Computed values

RuCo2AlC [P4/mmm] by MACE-MPA-0 (machine-learned potential) → single-crystal elastic constant C44 76.19 GPa, ν$_{VRH}$ 0.305, longitudinal wave speed c$_L$ in a polycrystal 6.740 km s⁻¹, transverse wave speed c$_T$ in a polycrystalline solid 3.569 km s⁻¹, θ$_D$ from elastic constants 531.1 K
Ca4ZnS5 [R-3m] by DFT (PBEsol) → V/N 21.0 Å3/atom
BeCu$_2$SnTe$_4$ [I-4, #82] by WC (remark: doubtful: it includes the strain energy of another functional's geometry) → formation energy from the elements -0.17 eV atom⁻¹
SrAu$_2$Ga$_2$ [P4/nmm, #129] by HISS+SOC → calculated energy gap 0.00 eV
Li$_3$Tl [Fm-3m, #225] by HSE06 hybrid DFT → calculated energy gap 0.00 eV
Na$_2$ZnSiSe$_4$ [I-4, #82], at 2 GPa by MS2 → calculated energy gap 2.94 eV
Nb$_2$Ge [I4/mmm, #139] by r2SCAN meta-GGA → V/N 17.1 Å3/atom
Sr$_2$Ta$_2$O$_7$ [Cmcm, #63] by DFT (PBEsol) → electron effective mass m* 0.68 m₀
C$_2$H$_6$N$_{10}$S$_2$ [P-1, #2], at 3 GPa by PBEsol+D3(BJ) → V/N 9.0 Å3/atom
PdAuAl$_2$ [P-3m1, #164] by TM → calculated energy gap 0.00 eV
Ti$_2$CrN [P6$_3$/mmc, #194] by HSE06 hybrid DFT → D(E) averaged from about 0.2 eV below to about 0.2 eV above E$_F$ 0.438 states/eV per atom, near-E$_F$ spin polarization 16.92 %, max. atomic spin moment m$_s$ 3.454 μ_B
HfPtSe$_2$Te$_2$ [P3m1, #156], on the lattice of TiPtSe2Te2 by TM → D(E) averaged from about 0.2 eV below to about 0.2 eV above E$_F$ 0.189 states/eV per atom
Mg$_2$MnSe$_3$ [Imm2, #44], spins parallel by DFT (PBEsol) → unit cell dimension a 4.180 Å, unit-cell edge length b 12.47 Å, lattice parameter c 5.871 Å, density 3.694 g cm⁻³, average nearest-neighbour interatomic distance 2.525 Å
21R-SiC, at 6 GPa by GFN1-xTB (tight binding) → V/N 11.0 Å3/atom; vs experiment: SiC (P3m1) at ambient pressure: volume = 10.33 Å³/atom (diffraction)
PbGe$_2$S$_3$ [P2$_1$/m, #11] by PET-OMat-S (machine-learned potential) (remark: doubtful: it relaxed to a cell whose proportions differ from the given one's by over 8%; without LO-TO splitting) → highest phonon wavenumber at q = 0 (without LO–TO splitting) 283 cm-1
W$_4$CoAl$_3$ [Cm, #8] by DFT (PBEsol) → calculated energy gap 0.00 eV
Ir$_4$Co$_5$Ni [P4/mmm, #123] by SevenNet-0 (machine-learned potential) → lowest zone-centre optic mode frequency (negative when imaginary) 42.88 cm-1
BaAu$_3$Cu$_2$ [P6/mmm, #191] by MACE-MPA-0 (machine-learned potential) → G$_{VRH}$ 23.44 GPa, Young's modulus (Voigt–Reuss–Hill average) 63.19 GPa, single-crystal elastic constant C11 84.86 GPa, single-crystal elastic constant C12 50.47 GPa, single-crystal elastic constant C13 62.16 GPa, single-crystal elastic constant C33 123.5 GPa
Fe$_2$TlTe$_3$ [Cmcm, #63], spins parallel by HSEsol → magnetic moment 0.96 μB per atom
ScAuSnS$_3$ [Cmcm, #63] by HSE06 hybrid DFT → calculated minimum direct band gap 1.798 eV
AlB$_4$N$_5$ [I-4m2, #119] by PET-MAD-S 1.6+D3(BJ) (machine-learned potential) → G$_{VRH}$ 277.7 GPa, Young's modulus (Voigt–Reuss–Hill average) 646.2 GPa, single-crystal elastic constant C11 760.8 GPa, single-crystal elastic constant C12 13.45 GPa, single-crystal elastic constant C13 169.2 GPa, single-crystal elastic constant C33 659.8 GPa
TiMo$_8$ [I4/mmm, #139] by PET-OMat-S (machine-learned potential) → V/N 15.8 Å3/atom
YAgSSe [P2$_1$, #4], at 2 GPa by optB88-vdW → hole effective mass (harmonic mean over directions) 0.538 m₀
GaBN2 [R3m] by DFT (PBEsol) → transverse wave speed c$_T$ in a polycrystalline solid 5.052 km s⁻¹, θ$_D$ from elastic constants 818.1 K